| Crystal | Symmetry | Case | measured | Functional | Remark | Result |
|---|---|---|---|---|---|---|
| Si2GeSn | Cm | -1% biaxial strain in the (001) plane | - | DFT-PBEsol | - | density of states within about 0.4 eV of the Fermi level 0.099 states/eV per atom; energy relative to the unstrained cell 2.657 meV/atom; mean in-plane stress, positive in tension -1.691 GPa |
| cubic Ga₃Y | Pm3̄m | constrained to the YAl₃ lattice | - | DFT-r2SCAN | - | density of states within about 0.2 eV of the Fermi level 0.380 states/eV per atom; mean Fermi velocity 8.036 10⁵ m/s; shear modulus (Hill average) 42.76 GPa; Young's modulus (Hill average) 107.5 GPa; elastic constant C11 132.8 GPa; elastic constant C12 44.49 GPa |
| ZrCl4 | P2/c | -1.2% biaxial strain in the (001) plane | - | PET-OMat-S+D3(BJ) (machine-learned potential) | - | energy relative to the unstrained cell 0.510 meV/atom; mean in-plane stress, positive in tension -0.266 GPa |
| rock-salt tantalum(IV) carbide | - | -3% (001) biaxial strain | - | r²SCAN+rVV10 | - | density of states within about 0.2 eV of the Fermi level 0.283 states/eV per atom; mean Fermi velocity 10.53 10⁵ m/s; energy relative to the unstrained cell 61.94 meV/atom; mean in-plane stress, positive in tension -31.79 GPa |
| HfTiO4 | P-4m2 | - | HfTiO4 (orthorhombic alpha-PbO2 type, disordered, Pbcn): formation enthalpy -2034 kJ/mol (powder, 298 K, oxide-melt solution calorimetry with tabulated oxide enthalpies) | DFT-r2SCAN | - | energy of formation -3.50 eV/atom |
| high-temperature clinoenstatite (MgSiO3) | C2/c | -1% uniaxial strain along [001] | - | DFT-PBE | - | longest distance from Si to its first shell of neighbours 1.689 Å; mean transverse strain 0.245 % |
| tetragonal Ga₂NP | P4̄m2 | uniaxial strain ∥ [100]: -2.4% | - | DFT-PBE | without LO-TO splitting | top optical phonon 490 cm-1 |
| rhombohedral Co₃LaB₄O₁₂ | R32 | +1% (0001) biaxial strain | - | DFT-PBEsol | - | volume 9.3 Å³/atom |